Within DFT-PBEsol, ordered In0.5Ga0.5P in Pmn21 (+2% uniaxial strain along [100]) is found to have a harmonic average of the effective mass of holes over crystal directions of 0.162 m_e, a total energy per atom referenced to zero strain of 2.833 meV per atom and a uniaxial tensile stress (negative in compression) of 2.043 GPa.
Within DFT (LDA), ordered SnS0.5Se0.5 in Pmn21 is found to have a harmonic average of the effective mass of holes over crystal directions of 0.317 m_e.
Within DFT-PBE, Y4Sc2InBN8 in Pm (remark: doubtful) is found to have a harmonic average of the effective mass of holes over crystal directions of 0.714 m_e.
Within DFT-PBE, ordered Mg0.8Zn0.2O in R-3m (+1.5% biaxial strain in the (10-10) plane) is found to have a harmonic average of the effective mass of holes over crystal directions of 1.245 m_e, a total energy per atom referenced to zero strain of 4.358 meV per atom and an average of the two in-plane principal stresses (tension taken as positive) of 4.628 GPa.
Within RPBE+D3, Na2BiSbO4 in P1 is found to have a harmonic average of the effective mass of holes over crystal directions of 1.230 m_e.
Ba2HgO3 in C2/c was studied in revPBE+D3(BJ) (remark: doubtful), where its harmonic average of the effective mass of holes over crystal directions equals 2.200 m_e.
Within GFN1-xTB (tight binding), an atomically thin sheet of ordered W0.5Mo0.5S1.25Se0.75 (remark: doubtful) is found to have a harmonic average of the effective mass of holes over crystal directions of 1.511 m_e.
Within PBE+D3, ordered Al0.5In0.5GaS3 in R3 (+3% uniaxial strain along [11-20], other dimensions held) (remark: doubtful) is found to have a harmonic average of the effective mass of holes over crystal directions of 0.662 m_e.
InGa3Al2P6 in P-4m2 was studied in DFT-PBEsol, where its harmonic average of the effective mass of holes over crystal directions equals 0.255 m_e.
ordered HfGe0.5Si0.5O4 in I-4 was studied in DFT (LDA) (remark: doubtful), where its harmonic average of the effective mass of holes over crystal directions equals 1.421 m_e.
Within DFT-PBEsol, Ga4Al4P7As in P3m1 (-1% uniaxial strain along [0001]) is found to have a harmonic average of the effective mass of holes over crystal directions of 0.280 m_e, a total energy per atom referenced to zero strain of 1.094 meV per atom and a uniaxial tensile stress (negative in compression) of -1.627 GPa.
Within DFT-PBEsol, GeSi15 in Amm2 (+1% biaxial strain in the (010) plane) is found to have a harmonic average of the effective mass of holes over crystal directions of 0.213 m_e, a total energy per atom referenced to zero strain of 2.576 meV per atom and an average of the two in-plane principal stresses (tension taken as positive) of 2.011 GPa.
Within DFT-PBE, chalcopyrite BeSiN2 (+1.6% uniaxial strain along [001]) is found to have a harmonic average of the effective mass of holes over crystal directions of 0.854 m_e.
Within DFT-PBEsol, ordered Zr0.25Ti0.75O2 in C222 (remark: doubtful) is found to have a harmonic average of the effective mass of holes over crystal directions of 2.543 m_e.
Within vdW-DF-cx, ordered MgS0.625Se0.375 in P3m1 is found to have a harmonic average of the effective mass of holes over crystal directions of 0.773 m_e.
La3AgSiS7 in P63 was studied in DFT-PBE, where its harmonic average of the effective mass of holes over crystal directions equals 1.331 m_e.
Within optB88-vdW, weberite-type Y3TaO7 in C2221 (+1% uniaxial strain along [010]) is found to have a harmonic average of the effective mass of holes over crystal directions of 1.848 m_e.
Ca2BiNbO6 in Pmm2 was studied in r2SCAN+rVV10 (remark: doubtful), where its harmonic average of the effective mass of holes over crystal directions equals 1.167 m_e.
Tl2As2SnS6 in P-3 was studied in GLLB-SC (remark: doubtful), where its harmonic average of the effective mass of holes over crystal directions equals 0.835 m_e.
Within optB86b-vdW, an atomically thin sheet of CrOBr (-1.5% biaxial strain in its plane) is found to have a harmonic average of the effective mass of holes over crystal directions of 0.587 m_e and a maximum site-projected spin moment of 2.818 μ_B.
Within DFT-PBE, PbAl2HfO6 in I-42m is found to have a harmonic average of the effective mass of holes over crystal directions of 0.754 m_e.
Within rSCAN, GaB2N3 in Imm2 (remark: doubtful) is found to have a harmonic average of the effective mass of holes over crystal directions of 0.692 m_e.
ordered Mg0.25Cd0.25Zn0.5O in Amm2 was studied in PBEsol+D3, where its harmonic average of the effective mass of holes over crystal directions equals 0.514 m_e, its GH equals 22.15 GPa, its Young's modulus E in the Hill approximation equals 62.75 GPa, its Poisson's ratio (Voigt–Reuss–Hill average) equals 0.416 and its isotropic aggregate VP equals 5.435 km/s.
Within LAK, ilmenite-type MnGeO3 in R-3 (at 15 GPa) is found to have a harmonic average of the effective mass of holes over crystal directions of 2.745 m_e and a maximum site-projected spin moment of 4.483 μ_B. In the lab, MnGeO3 (R-3) at ambient pressure shows an ordered moment of 4.6 μB (for Mn, 4.2 K, time-of-flight neutron powder diffraction).